According to GGA-PBEsol, Na3Sb in P63/mmc (on the lattice of Na3As) has a nearest-neighbor distance averaged over all atoms of 2.945 Å and a mean Sb-site bond distance (CN = 11) of 3.123 Å.

At the MACE-MPA-0 (machine-learned potential) level, Ni4GeSi3 in R3 shows a lowest optical phonon frequency at Γ (imaginary shown as negative) of 126.3 cm-1.

At the GGA-PBEsol level, ordered Sn0.25Si0.25Ge0.5 in I-42d (remark: doubtful: the gap is so narrow that the bands may be crossed or inverted) shows a calculated VBM–CBM gap of 0.05 eV.

According to GGA-PBEsol, Hf2Co12P7 in P-6 (spins ferromagnetic) has an a-axis length of 8.799 Å, a unit-cell parameter c of 3.483 Å, a crystallographic density D_x of 9.108 g/cm³ and a nearest-neighbor distance averaged over all atoms of 2.210 Å.

At the HSE06@PBE level, ordered Cd0.5Zn0.5Te in R3m shows a calculated VBM–CBM gap of 1.52 eV.

At the SevenNet-0 (machine-learned potential) level, Lu3PbS4 in Pm-3m (on the lattice of Lu3ScS4) shows a lowest optical phonon frequency at Γ (imaginary shown as negative) of 16.52 cm-1.

According to GGA-PBEsol, ZrSiC2 in P6_3mc has an average electron effective mass of 0.45 mₑ.

According to PET-MAD-S 1.6 (machine-learned potential), high-temperature clinoenstatite (MgSiO3) in C2/c (-2% uniaxial strain along [001]) has a strain energy of 2.490 meV per atom and a uniaxial stress (+ tensile, − compressive) of -3.607 GPa.

According to PBE+D3(BJ), As2Te2ClI in P3m1 (remark: doubtful) has an average ε_∞ of 15.28 and an orientationally averaged refractive index in the long-wavelength limit of 3.909.

At the RPBE level, PbNi3SnS2 in R-3m (+1.2% biaxial strain in the (0001) plane) shows a density of states within about 0.2 eV of the Fermi energy of 0.498 states/eV per atom, a strain energy of 1.151 meV per atom and a mean in-plane stress (negative in compression) of 0.906 GPa.

At the WC level, Cr3Hf2ZrN6 in Amm2 shows a total magnetic moment per atom of 0.66 μB per atom.

According to vdW-DF-cx, rutile GeO2 (at 6 GPa) (remark: without LO-TO splitting) has a highest optical phonon frequency at Γ of 835 cm-1. In experiments on GeO2 (rutile-type, P42/mnm) at ambient pressure, the highest zone-centre phonon is 873 cm⁻¹ (300 K, micro-Raman spectroscopy).

According to vdW-DF-C09, Bi3V3N8 in Pm (-1.2% uniaxial strain along [100]) (remark: doubtful: the k-points may have missed a band edge, or a crossing of bands) has a calculated VBM–CBM gap of 0.73 eV.

At the GGA-PBE level, AgLiTaNbO6 in R3 (+2% uniaxial strain along [0001]) (remark: doubtful) shows a hole conductivity effective mass (directional harmonic mean) of 1.801 mₑ.

According to PBE+D3(BJ), LiW3S6 in P-3m1 has an atomic volume of 16.1 Å³ per atom.

At the GGA-PBEsol level, ScGaAl4N6 in Cm shows a mean Sc-site bond distance (CN = 4) of 2.048 Å.